First-principles data

LMBJ run on Zn₅S₂SeTe₂ [No. 8], Cl_S (site 1 of 2), on 1 of 6 sublattice sites finished: computed widest gap near the Fermi level = 2.199 eV, computed gap between filled and empty levels = 0.000 eV
PBEsol run on NdH₂O₂Cl [No. 11] finished: net magnetic moment = 0.5 μB per atom
optB88-vdW run on HgAs₂ [No. 164], (112̄0) face, 7.4 Å thick film (remark: doubtful: it includes the strain energy of another functional's geometry) finished: surface energy = 0.5 J/m²
PBEsol run on NbMo5 [C2/m] finished: elastic Debye temperature = 447.6 K
SevenNet-0 (machine-learned potential) run on Zr3Co8In [P3m1] finished: shear modulus (Hill average) = 41.03 GPa, Young's modulus (Hill average) = 113.5 GPa, elastic constant C11 = 219.6 GPa, elastic constant C12 = 131.3 GPa, elastic constant C13 = 131.2 GPa, elastic constant C33 = 232.9 GPa
r²SCAN+SOC run on Sn₃AgZr₅ [No. 193], neutral V_Ag, relative to the pure elements, supercell of 36 atoms (remark: doubtful: it includes the strain energy of another functional's geometry) finished: formation energy = 0.3 eV
MACE-MPA-0 (machine-learned potential) run on In₅Rh₆La [No. 65], (010) face, 13.6 Å thick film finished: surface energy = 1.1 J/m²
HSE06 run on Pt₃YAs [No. 107] finished: density of states within about 0.4 eV of the Fermi level = 0.334 states/eV per atom
r2SCAN run on Ti₂Hf₃C₂N₃ [No. 44] finished: density of states within about 0.2 eV of the Fermi level = 0.296 states/eV per atom
r2SCAN run on MoTi₈Si₃C₃ [No. 63], distant pair finished: density of states within about 0.4 eV of the Fermi level = 0.525 states/eV per atom, interaction energy of the pair (negative for attraction) = 0.198 eV
HSE06 run on Ti₆C₃O₂ [No. 12], (110) face, 4.3 Å thick film finished: work function = 3.1 eV
PBEsol run on Fe₂Ti₂Ba₂As₄O [No. 69], P_As (next to 4 Ti), on 1 of 12 sublattice sites finished: density of states within about 0.4 eV of the Fermi level = 0.667 states/eV per atom
EV93 run on Au8Sb, (110) film, about 13 Å thick, with Cu for the outermost Au finished: work function = 3.7 eV
HSE06 run on TaWS3Te, Bi substituting for Te in a sheet, 1 in 6 (remark: doubtful) finished: work function = 5.9 eV
HSEsol run on GaIn₄N₅ [No. 44], (100) face, 6.9 Å thick film finished: computed band gap = 1.5 eV [lab value: Ga0.2In0.8N (alloy, P63mc): band gap 0.98 eV (film, 10 K, photoluminescence)]
r2SCAN run on cobalt digermanide [No. 140], (101) face, 9.4 Å thick film finished: mean distance to the nearest neighbour = 2.403 Å, distance between the film's outermost nuclei = 8.093 Å, shortest distance between two atoms = 2.363 Å
optB88-vdW run on TiNb2Mo2Co [I4/mmm] (remark: doubtful: it includes the strain energy of another functional's geometry) finished: energy of mixing from Ti3Mo2Co and Nb3Mo2Co in the P4/mmm structure = -35.87 meV/atom
HSE06 run on Sc3HfSn2C2 [P3m1], (11-20) surface, 8.3 Å film finished: density of states within about 0.2 eV of the Fermi level = 0.260 states/eV per atom
PBEsol run on Ni₂Sc₂O₇ [No. 227], Ti_Sc, on 1 of 8 sublattice sites finished: computed widest gap near the Fermi level = 0.602 eV, computed gap between filled and empty levels = 0.000 eV
TM run on Pt₆Fe₄WMo [No. 139] finished: net magnetic moment = 1.1 μB per atom
PBEsol run on Zr6In2N [Fm-3m], P substituting for N, 1 in 4 finished: substitution energy = 1.7 eV
r2SCAN run on Au₆La₅Sr [No. 65], (010) face, 7.9 Å thick film finished: work function = 2.8 eV
rSCAN run on Li4ZnN2 [R-3m], (11-20) surface, 9.0 Å film finished: electron affinity = 2.6 eV
r2SCAN run on Al₅NiPd₄ [No. 123], Fe_Al (site 1 of 3), on 1 of 20 sublattice sites finished: substitution energy = 1.6 eV
PBEsol run on SnAu₆Rb₂Si [No. 160] finished: computed band gap = 0.0 eV
HSE06 run on TiNb3C3 [R3m], neutral N interstitial, 28-atom cell finished: density of states within about 0.4 eV of the Fermi level = 0.243 states/eV per atom
PET-OMat-S (machine-learned potential) run on CuPdPtFe [No. 119], Ag_Pd, on 1 of 8 sublattice sites finished: substitution energy = 0.8 eV
HSE06+D3 run on TiSn2S2Se4 [C2/m] finished: volume = 24 Å³ per atom
GW (G0W0 from r²SCAN) run on potassium hydrosulfide [No. 26], P_S (site 2 of 2), on 1 of 8 sublattice sites finished: computed gap between filled and empty levels = 3.569 eV
r2SCAN run on Al₃CuFe₂ [No. 123] (remark: doubtful) finished: lowest optical phonon at the zone centre (negative if imaginary) = 133.4 cm⁻¹
PBEsol run on Y₄SrSe₅ [No. 166] finished: elastic constant C33 = 105.8 GPa, elastic constant C44 = 62.25 GPa, Poisson's ratio (Hill average) = 0.306
PBEsol run on NiHf₃Ge₂ [No. 62] finished: elastic Debye temperature = 327.5 K